Computed values

Within r²SCAN, Ba7Sb2 (P4/mmm) (treated as non-magnetic) is found to have an atomic volume of 51.7 Å³ per atom.
lutetium chromite (LuCrO3) (R-3) was studied in r2SCAN+U, where its atomic volume equals 11.6 Å³ per atom.
Mg(PO2F2)2·2H2O (P-1) was studied in r2SCAN+rVV10, where its atomic volume equals 10.5 Å³ per atom.
Within r²SCAN, actinium trifluoride (AcF3) (P6_3/mmc) is found to have an atomic volume of 15.2 Å³ per atom.
Sc2Rh3Ir3B (Fmm2) (no spin) was studied in r²SCAN, where its atomic volume equals 14.2 Å³ per atom.
Within r2SCAN+rVV10, K2PdI6 (I4/mmm) is found to have an atomic volume of 37.2 Å³ per atom.
Within r²SCAN, HgPt4S5 (I-4m2) is found to have an atomic volume of 19.9 Å³ per atom.
Within HSE06, TlMo2F7 (Fm-3m) is found to have an atomic volume of 14.0 Å³ per atom.
Within r2SCAN+rVV10, Ca3Si8P8Cl6 (C2) is found to have an atomic volume of 24.3 Å³ per atom.
Within r2SCAN+rVV10, CsRbO (R-3m) is found to have an atomic volume of 29.0 Å³ per atom.
Gd2Y3P4 (C2/m) was studied in PBE, where its atomic volume equals 25.1 Å³ per atom.
Within r2SCAN+rVV10, strontium diiodide (SrI2) (R-3) is found to have an atomic volume of 51.9 Å³ per atom. Measurements on SrI2 (Pbca) find a volume of 41.18 Å³/atom (diffraction).
Th2ZrH6 (I4/mmm) was studied in r2SCAN+rVV10, where its atomic volume equals 11.9 Å³ per atom.
Within r²SCAN, DyAgAs2 (P4/nmm) is found to have an atomic volume of 20.3 Å³ per atom.
PrMg3Bi4 (P-3m1) was studied in r²SCAN, where its atomic volume equals 30.6 Å³ per atom.
Within r²SCAN, LuCo2GeSi (P4/nmm) is found to have an atomic volume of 14.4 Å³ per atom.